Computed values

revTPSS predicts that tetragonal LaSi2TaO8 (I-4m2) (remark: doubtful: it includes the strain energy of another functional's geometry) has a formation energy of -2.85 eV per atom. PBEsol predicts that monoclinic Ge2SnN4 (Pm) has a mean distance from the Sn site to its 4 nearest neighbours of 2.007 Å. PBEsol gives B2 ZnTi (Pm-3m) (remark: doubtful) a bulk modulus of 129 GPa. PBEsol gives D03 GaFe3 a density of states within about 0.2 eV of the Fermi level of 0.832 states/eV per atom, a mean Fermi velocity of 2.599 10⁵ m/s, a spin polarisation near the Fermi level of -39.59 % and a largest spin moment on one atom of 2.381 μB. Experiment gives GaFe3 (Fm-3m) an ordered moment of 1.7 μB (for Fe). r2SCAN gives cubic PbTiO3 (Pm-3m) a lattice constant a of 3.940 Å, a density of 8.230 g/cm³ and a mean distance to the nearest neighbour of 2.133 Å. In the lab, it shows a = 3.97 Å (cubic). In the lab, PbTiO3 (P4mm) shows a density of 7.9 g/cm³ (single crystal). PBE gives chalcopyrite zinc germanium arsenide (-3% uniaxial strain along [001], other dimensions held) an energy relative to the unstrained cell of 6.469 meV/atom and a uniaxial stress, positive in tension of -2.905 GPa. PBEsol predicts that trigonal CuYTe2 (P3m1) (+2.4% biaxial strain in the (10-10) plane) has a lattice constant c of 6.944 Å, a density of 6.086 g/cm³, a mean distance to the nearest neighbour of 2.694 Å, a shortest distance from Cu to its first shell of neighbours of 2.572 Å, a longest distance from Cu to its first shell of neighbours of 2.622 Å and a strain normal to the (10-10) plane of -1.973 %. r²SCAN+D4 gives orthorhombic B2NP (Amm2) (at 1 GPa) an electron effective mass of 0.45 electron masses. r2SCAN gives orthorhombic zinc silicon nitride (+1% uniaxial strain along [100]) a longest distance from N to its first shell of neighbours of 1.755 Å and a mean transverse strain of -0.238 %. PBEsol predicts that tetragonal Sn2Pd2Eu (P4/nmm) has a magnetic moment of 1.38 μB per atom. PBE predicts that hexagonal close-packed zirconium has a lattice constant a of 3.232 Å, a lattice constant c of 5.170 Å, a density of 6.477 g/cm³ and a mean distance to the nearest neighbour of 3.188 Å. Experiment gives it a = 3.233 Å (hcp (A3), X-ray diffraction) and a density of 6.5 g/cm³ (α, hcp, 298 K). PBEsol predicts that monoclinic CuVCl2F (P2/m) has a formation energy of -1.07 eV per atom. PBE+U predicts that tetragonal Zn2Gd2SiO7 (P-421m) has a formation energy of -3.01 eV per atom. PBE+D3(BJ) gives trigonal Sc3B5N8 (P3m1) a volume of 10.5 Å³ per atom. PBEsol gives rhombohedral RuK2Cl3Br3 (R3m) (+3% biaxial strain in the (0001) plane) a density of states within about 0.2 eV of the Fermi level of 0.658 states/eV per atom, a spin polarisation near the Fermi level of -99.96 % and a largest spin moment on one atom of 1.400 μB. LDA predicts that hexagonal ScIn2P2Bi (P-6m2) has a formation energy of 0.06 eV per atom. PBE predicts that rhombohedral PdPtSi4 (R-3m) has a density of states within about 0.2 eV of the Fermi level of 0.458 states/eV per atom. Stillinger-Weber (force field) predicts that wurtzite cadmium selenide (P63mc) (+3% uniaxial strain along [0001], other dimensions held) (remark: without LO-TO splitting) has a highest zone-center phonon of 253 cm⁻¹. LAK predicts that In4Al2P3Sb3 (P3m1) (on the lattice of In4Al2As3Sb3) (remark: doubtful: the gap is so narrow that the bands may be crossed or inverted) has a calculated smallest direct gap of 0.078 eV. SevenNet-0 (machine-learned potential) predicts that tetragonal HgZnS2 (P-4m2) (-0.75% uniaxial strain along [100]) (remark: without LO-TO splitting) has a highest zone-center phonon of 277 cm⁻¹. rev-vdW-DF2 predicts that MoSn3S8 (R-3m) (-1.2% biaxial strain in the (11-20) plane) (remark: doubtful: differences from other cells or methods may come from unequal k-meshes, smearings or other settings) has a magnetic moment of 0.13 μB per atom. PET-MAD-S 1.6 (machine-learned potential) predicts that orthorhombic NbTiSi2 (Pmmm) has a bulk modulus of 140 GPa. CHGNet 0.3.0 (machine-learned potential) predicts that hexagonal Nb3TaC4 (P-6m2) (+1.6% biaxial strain in the (0001) plane) has an energy relative to the unstrained cell of 8.004 meV/atom and a mean in-plane stress, positive in tension of 6.479 GPa. non-SCC DFTB+LJ (tight binding) gives w-boron nitride (remark: doubtful: it includes the strain energy of another functional's geometry) an energy relative to the P63/mmc structure of 391.4 meV/atom. rev-vdW-DF2 predicts that Zr2Ti2NbN5 (C2/m) (-2% biaxial strain in the (001) plane) has a calculated band gap of 0.00 eV. PBEsol predicts that tetragonal HfTiCN (P4/mmm) (+2% biaxial strain in the (001) plane) (remark: without LO-TO splitting) has a highest zone-center phonon of 662 cm⁻¹. SCAN gives tetragonal Co3Rh3MoTi (P4mm) (+0.8% biaxial strain in the (001) plane) a density of states within about 0.2 eV of the Fermi level of 0.630 states/eV per atom. r2SCAN predicts that tetragonal Ga2AgHf (P4/mmm) (-3% biaxial strain in the (001) plane) has a density of states within about 0.2 eV of the Fermi level of 0.302 states/eV per atom, a mean Fermi velocity of 7.491 10⁵ m/s and a mean in-plane stress, positive in tension of -6.635 GPa. PBE gives Zn4CBr4 (I4/mmm) a density of 5.827 g/cm³, a mean distance to the nearest neighbour of 2.508 Å, a lattice constant a of 4.712 Å, a lattice constant c of 15.23 Å and a mean distance from the Zn site to its first shell of neighbours of 2.283 Å. rigid-ion Morse (force field) gives rhombohedral SnZn2GeO6 (R3) a volume of 10.5 Å³ per atom. rev-vdW-DF2 predicts that trigonal Pb4C3Ge (P3m1) has a volume of 21.9 Å³ per atom. PW91 predicts that hexagonal MoNbN2 (P-6m2) has a density of states within about 0.2 eV of the Fermi level of 0.450 states/eV per atom and a mean Fermi velocity of 3.972 10⁵ m/s.